DFT results

AlTiP2 (space group P-4m2)
functional: BLYP
magnetic moment per atom: 0.20 μB/atom

GeSSe, 2D sheet, +1% biaxial strain in its plane
functional: HSE06+D3(BJ)
remark: doubtful
conduction band minimum below the vacuum level: 5.73 eV

AgBPb (space group P63/mmc)
functional: LDA
minimum optical phonon frequency ω_min at the Γ point (imaginary modes negative): -227.2 1/cm

VHfN2 (space group Imm2), on the lattice of NbVN2
functional: PBEsol
theoretical band gap: 0.00 eV

TiNb3Li4 (space group Im-3m), -3% biaxial strain in the (111) plane
functional: PBEsol
DOS within ~0.2 eV of EF: 0.516 states/eV per atom
strain energy: 14.53 meV/atom
mean in-plane stress σ∥ (positive = tensile): -5.180 GPa

defect chalcopyrite Ga2CdTe4
functional: PBE
theoretical smallest direct gap: 1.031 eV

CoHf4Sb2 (space group I4/mcm)
functional: PBE
largest local magnetic moment (spin contribution): 0.000 Bohr magnetons

NiTiSi4 (space group Amm2)
functional: PBEsol
lattice parameter along the a axis: 3.591 angstrom
length of lattice vector b: 3.519 angstrom
c-axis length: 12.41 angstrom
mass density: 4.635 g/cm^3
avg. NN distance rNN: 2.452 angstrom

Fe2Cr2Ti3B3 (space group R-3m)
functional: PBE
largest local magnetic moment (spin contribution): 2.370 Bohr magnetons

beta-H2CdO2, -1.6% biaxial strain in the (0001) plane
functional: PBE+D3(BJ)
theoretical smallest direct gap: 2.085 eV

PbInTe (space group R-3m), at 6 GPa
functional: LDA
remark: doubtful: it relaxed to a cell whose proportions differ from the given one's by over 8%
theoretical band gap: 0.00 eV

MoSTe (space group R3m), +1.2% biaxial strain in the (0001) plane
functional: PBE+D3(BJ)
out-of-plane strain ε⊥ for the (0001) orientation: -0.757 %

B11 AgTi
functional: PET-MAD-S 1.6 (machine-learned potential)
volume per atom: 17.2 Å³ per atom
measured: AgTi (P4/mmm): volume 17.17 Å³/atom (diffraction)

ZnNi3 (space group Pm-3m)
functional: PBEsol
DOS within ~0.2 eV of EF: 1.040 states/eV per atom
Fermi-surface average of vF: 2.436 10⁵ m/s
spin polarisation in the vicinity of the Fermi level: -44.41 %
polycrystalline shear modulus in the Voigt-Reuss-Hill approximation: 75.60 GPa
isotropic Young's modulus in the Voigt–Reuss–Hill (VRH) scheme: 201.5 GPa
elastic stiffness constant C11: 249.6 GPa

WHfCGe (space group R3m)
functional: PBEsol
mass density: 12.94 g/cm^3
avg. NN distance rNN: 2.294 angstrom
lattice parameter along the a axis: 3.214 angstrom
c-axis length: 19.24 angstrom
average of the 6 shortest interatomic distances from the Ge site: 2.772 angstrom

SnSi3C2Ge2 (space group Pm)
functional: PBEsol
formation enthalpy: 0.26 eV atom⁻¹